Calculated properties

NaAlSiO4 (space group Pca21) by DFT-r2SCAN → density 2.57 g/cm³, energy above competing phases 19 meV/atom, cohesive energy 5.91 eV/atom; vs experiment: NaAlSiO4 (nephelite, P63): density = 2.61 g/cm³ (specific gravity)
Th$_2$O$_3$F$_2$ (space group Cmmm, No. 65) by DFT-r2SCAN → calculated least direct gap 4.42 eV
CoFe3O6 (space group R3) by r²SCAN+U → density 5.48 g/cm³, energy above competing phases 42 meV/atom
Na$_2$PtSb$_2$ (space group Cmcm, No. 63), treated as non-magnetic by DFT-PBE → density 5.98 g/cm³, cohesive energy 3.01 eV/atom, states at Fermi level 0.41 per eV per atom
CuMnF$_4$ (space group I4/mcm, No. 140), compare: mixture by DFT (LDA) → calculated band gap in LDA 0.00 eV
CrF$_3$ (space group R$\bar{3}$c, No. 167) by r²SCAN+U fit to orders, Monte Carlo → Néel temperature by the fit to orders 24 K; vs experiment: Néel temperature = 69.8 K (VF3 type, canted antiferromagnet)
Mn$_2$O$_3$ (space group C2/m, No. 12) by r²SCAN+rVV10 → largest atomic moment 3.09 μB, magnetisation 0.00 T, lead of parallel spins over the best other order -19.2 meV per magnetic atom; vs experiment: Mn2O3 (Pbca): ordered moment = 3.5 μB (for Mn, 2 K, neutron powder diffraction)
Ag2PbSnI6 (space group R3) by r²SCAN+rVV10 → density 5.71 g/cm³, energy above competing phases 23 meV/atom, cohesive energy 2.62 eV/atom
LiBiSCl$_2$ (space group Cmcm, No. 63) by DFT-HSE06 → calculated least direct gap 3.19 eV
spinel MnIn$_2$O$_4$ by DFT-PBE → net moment 0.0 μB/atom
rock-salt RbF by DD-r²SCANH with spin-orbit coupling → calculated band gap 11.2 eV; vs experiment: band gap = 10.0 eV (approximate value)
Na2RaSiO4 (space group I-42m) by DFT-r2SCAN → net moment 0.0 μB/atom
KNa2Zn3Sb3 (space group P-6m2) by DFT-r2SCAN → electronic permittivity by r2SCAN 10.32
D023 ZrAl$_3$ (space group I4/mmm, No. 139) by DFT-r2SCAN → net moment 0.0 μB/atom
MnTe$_2$ (space group R$\bar{3}$m, No. 166) by DFT-r2SCAN → volume 28 Å³/atom; vs experiment: MnTe2 (Pa-3): volume = 27.89 Å³/atom (diffraction)
rock-salt AgBr (space group Fm-3m) by DD-RSH-CAM with spin-orbit coupling → calculated excess of the least direct gap over the band gap by DD-RSH-CAM 1.40 eV